1. BaSnCO (space group P3m1): DFT-r2SCAN computed lowest direct bandgap 0.664 eV
2. BAs (space group Fm-3m): WC V/N 12 Å³ per atom [measured: BAs (F-43m): volume 13.63 Å³/atom (diffraction)]
3. Si7C6Ge (space group Cm), at 4 GPa: DFT-r2SCAN longest Si–X distance (X = first-shell neighbor) 2.289 Å, relative change in volume ΔV/V_0 -3.579 %
4. BiAsTe2 (space group P3m1): r²SCAN+rVV10 E_f -0.1 eV per atom
5. NbTaC2 (space group P-6): DFT-PBE DOS within ~0.4 eV of E_F 0.533 states/eV per atom
6. HgO (space group P63mc): DFT-PBEsol V/N 17 Å³ per atom [measured: HgO (Imm2): volume 16.13 Å³/atom (diffraction)]
7. hcp Ni (space group P63/mmc): DFT-PBE (remark: doubtful) Fermi-surface average of v_F 1.907 10⁵ m/s
8. ZrO2 (space group P42/nmc), +3% uniaxial strain along [110]: GW (G0W0 from PBE) computed lowest direct bandgap 5.346 eV [measured: ZrO2 (tetragonal, P42/nmc): smallest direct gap 5.87 eV (film, nanostructure, 5 nm layers in Al2O3 nanolaminate, Al2O3 absorption subtracted, optical transmission and reflection)]
9. In3Sc4N7 (space group R3m): vdW-DF E_rel (reference: R-3m ordering, 29% unlike pairs) -0.513 meV atom⁻¹
10. PdPt6Li (space group P4/mmm), -2% uniaxial strain along [001]: PET-OMat-S (machine-learned potential) V/N 15 Å³ per atom
11. PtSe2, freestanding sheet, +2.4% uniaxial strain in its plane, at right angles to a shortest lattice vector: DFT-HSE06 computed bandgap 1.9 eV
12. NiRb2F6 (space group Fm-3m): PW91 CBM effective mass 3.85 mₑ
13. MgCd2Zn3O6 (space group P3m1): MACE-MPA-0 (machine-learned potential) (remark: without LO-TO splitting) highest phonon wavenumber at q = 0 (without LO–TO splitting) 557 cm^-1
14. Co2YF8 (space group I-42m): DFT-r2SCAN highest spin magnetic moment among all atomic sites 3.030 Bohr magnetons
15. MoSeTe (space group P-6m2): GLLB-SC directionally averaged hole effective mass (harmonic mean) 0.868 mₑ
16. NaCl-type SrTe: PET-OMat-S (machine-learned potential) V/N 38 Å³ per atom
17. VPbO2S (space group P4/mmm), at 3 GPa: DFT-PBE lattice parameter a 3.886 Å, length of lattice vector c 4.850 Å, density 7.305 g cm⁻³, mean NN distance 2.200 Å, minimum distance from Pb to its nearest neighbors 2.748 Å, longest Pb–X distance (X = first-shell neighbor) 2.748 Å
18. LuCu4Al8 (space group I4/mmm), +0.5% biaxial strain in the (001) plane: DFT-r2SCAN ε_⊥ (normal to the (001) plane) -0.233 %
19. VTiO4 (space group Pnc2): DFT-PBEsol DOS within ~0.4 eV of E_F 0.423 states/eV per atom, near-E_F spin polarization 90.80 %, highest spin magnetic moment among all atomic sites 0.937 Bohr magnetons
20. MoWP3Sb (space group Cm): PET-MAD-S 1.6 (machine-learned potential) V/N 16 Å³ per atom
21. RuNi3Ge3Si (space group Pm): DFT-PBEsol V/N 13 Å³ per atom
22. PtHfSi2 (space group Pmn21), +1.5% biaxial strain in the (100) plane: DFT-PBE lattice parameter a 4.038 Å, b-axis lattice constant 5.856 Å, length of lattice vector c 5.372 Å, density 11.23 g cm⁻³, mean NN distance 2.588 Å, minimum distance from Si to its nearest neighbors 2.531 Å
23. CrSe2, freestanding sheet, +4% uniaxial strain in its plane, at right angles to a shortest lattice vector: DFT-PBE WF 5.6 eV
24. TiZnH6 (space group Imma): DFT-PBE DOS within ~0.4 eV of E_F 0.296 states/eV per atom, near-E_F spin polarization 10.58 %, highest spin magnetic moment among all atomic sites 0.497 Bohr magnetons
25. ScYO3 (space group R3c), -1.5% uniaxial strain along [0001]: DFT-r2SCAN CBM effective mass 1.11 mₑ
26. Al5ScN6 (space group C2/m): DFT-PBEsol lattice parameter a 5.058 Å, b-axis lattice constant 8.773 Å, length of lattice vector c 5.054 Å, density 4.142 g cm⁻³, mean NN distance 2.006 Å, lattice parameter β (conventional cell) 109.4 deg
27. Ga2In4As3Sb3 (space group P3m1): PET-MAD-S 1.6 (machine-learned potential) V/N 30 Å³ per atom
28. FeLaSi (space group P4/nmm): DFT-r2SCAN (remark: without LO-TO splitting) highest phonon wavenumber at q = 0 (without LO–TO splitting) 384 cm^-1
29. AuCuSnBi (space group P3m1), -1% biaxial strain in the (11-20) plane: DFT-PBE (remark: without LO-TO splitting) highest phonon wavenumber at q = 0 (without LO–TO splitting) 190 cm^-1
30. InScO3 (space group R32): DFT (LDA) computed bandgap 2.8 eV
31. CrWS2Se2 (space group P3m1), +1.12% shear strain between [11-20] and [0001]: rev-vdW-DF2 mean NN distance 2.402 Å, minimum distance from S to its nearest neighbors 2.314 Å, longest S–X distance (X = first-shell neighbor) 2.412 Å
32. NiCoSi2 (space group Pmn21): DFT-PBEsol longest Co–X distance (X = first-shell neighbor) 2.705 Å